Compound & Space group & Functional & Remark & Volume [A^3/atom] & experiment \\
\hline
Fe2BaSe3 & Pnma & SevenNet-0 (machine-learned potential) & not the ground state & 25 & volume = 25.21 Å³/atom (300 K, diffraction) \\